DFT results

MoSe2 (P-6m2), at 0.5 GPa by GFN1-xTB (tight binding) (remark: doubtful: it relaxed to a cell whose proportions differ from the given one's by over 8%) → average volume per atom 21 Å³ per atom
SrPbBi2 (P4/mmm) by r2SCAN → average volume per atom 32 Å³ per atom
CS2 (Pbcn) by r2SCAN+D3(BJ) → average volume per atom 26 Å³ per atom
tetragonal Pb₂HgSeTe₂ (I4/mmm) by PET-OMat-S (machine-learned potential) → average volume per atom 33 Å³ per atom
fluorite-type PtSn₂ by r2SCAN → average volume per atom 23 Å³ per atom; vs measured: volume 22.19 Å³/atom (diffraction)
hexagonal CrW₃C₂N₂ (P6̄m2) by optB86b-vdW → average volume per atom 10 Å³ per atom
orthorhombic CoNiCu₃ (Fmm2), I4mm-type ordering by PET-OMat-S (machine-learned potential) → average volume per atom 11 Å³ per atom
LiH3N3C3Se3Cl (R3m), at 8 GPa by r2SCAN+D3(BJ) → average volume per atom 14 Å³ per atom